Cs3CoBr5 (I4/mcm)
functional: PBE
total magnetic moment per atom: 0.0 μB/atom

orthorhombic ReCr4B5 (Cmcm)
functional: PBE
formation energy from the elements: -0.5 eV/atom

tetragonal OsLi2O4 (P-421m)
functional: r2SCAN
mass per unit volume: 6.89 g/cm³
ΔE vs. competing phases: 25 meV per atom
cohesive energy of the solid: 4.85 eV/atom
D(E_F): 0.19 per eV per atom

cubic PdRhScSb (F-43m)
functional: r2SCAN
shear modulus: 19 GPa
Young's modulus E: 56 GPa

tetragonal Zn2Rh2BaB (P4/mmm)
functional: r2SCAN
formation energy from the elements: -0.5 eV/atom

amakinite (iron(II) hydroxide)
functional: r2SCAN
spin polarisation of the current along its most favourable direction: 0.0 %
maximal altermagnetic spin-splitting energy: 0.00 eV
average altermagnetic (AM) splitting of opposite-spin bands: 0.000 eV

tetragonal ZnTl2Te2 (I-42d)
functional: r2SCAN+rVV10
mass per unit volume: 7.60 g/cm³
cohesive energy of the solid: 2.62 eV/atom

Ba2SbAs (P31m)
functional: r2SCAN
total magnetic moment per atom: 0.0 μB/atom

LiAcTeF2 (P-3m1)
functional: HSE06
formation energy from the elements: -3.0 eV/atom

orthorhombic Cr3CN (Cmcm), spin polarization neglected
functional: r2SCAN
formation energy from the elements: -0.1 eV/atom

low-temperature trivanadium pentoxide
functional: HSE06
atomic volume: 10 A^3/atom
measured: volume 10.24 Å³/atom (diffraction)

monoclinic Mn2Na7Cl9F2 (C2/m)
functional: r2SCAN+U
mass per unit volume: 2.40 g/cm³
ΔE vs. competing phases: 37 meV per atom

trigonal Tl2CsBr3 (P-3m1)
functional: HSE06
calculated smallest direct band-gap energy E_g,dir: 3.91 eV

tetragonal ErLiF4 (I41/a)
functional: HSE06
remark: 4f levels left out
calculated electronic band gap: 10.4 eV

rhombohedral Th2PtCl2 (R-3m)
functional: r2SCAN+rVV10
formation energy from the elements: -1.7 eV/atom

spinel V2MnO4
functional: PBE
atomic volume: 11 A^3/atom
measured: volume 11.04 Å³/atom (diffraction)